Calculated properties

According to hybrid DFT (HSE06), the (11-20) surface of CsScCdBr6 (P312) (14.0 Å film) has an ionization potential of 7.7 eV. At the r2SCAN+SOC level, Mo₃Nb₂Ta (100) (Pmma, orthorhombic) (thickness t = 9.1 Å) shows a WF of 4.6 eV. At the DFT (r2SCAN) level, the Al_Ga defect in GaSiTe₄ (I4̄, tetragonal) (1 out of 8) shows a unit-cell edge length a of 6.046 angstrom, a c of 10.71 angstrom, a doped-site bond distance d_avg, averaged over the 4 nearest neighbours of 2.630 angstrom and a change in cell volume per atom of 0.166 %. According to TM, Be substituting for Co in hcp Co (P63/mmc) (1 in 36) has a density of states N(E) averaged over approximately E_F ± 0.4 eV of 0.923 states/eV per atom, a DOS spin polarization near E_F of -64.43 % and a maximum site-projected spin moment of 1.672 μB. According to TASK, In₂SrBa₂As₂P₂ (Cm, monoclinic) has a calculated bandgap of 1.0 eV. At the PBEsol+DMFT level, the Si_Ge defect (site 2 of 2) in Rh₂CaBaGe₂ (P4mm, tetragonal) (1 out of 8) shows a largest long-lived d-shell local moment in the paramagnetic state of 0.013 μB and a maximum equal-time d-shell moment of 1.159 μB. Experiment gives undoped SnCdCu2Se4 (I-42m) a band gap of 0.89 eV. According to r2SCAN+D3(BJ)-ATM, the Ti_Sn defect in stannite SnCdCu₂Se₄ (I4̄2m, tetragonal) (1 out of 4) has a calculated maximum bandgap in the neighbourhood of the Fermi energy of 0.364 eV and a calculated occupied-unoccupied gap of 0.364 eV. According to vdW-DF3-opt1, Al₂NiRu₂Nb (Amm2, orthorhombic) has a density of states N(E) averaged over approximately E_F ± 0.2 eV of 0.634 states/eV per atom.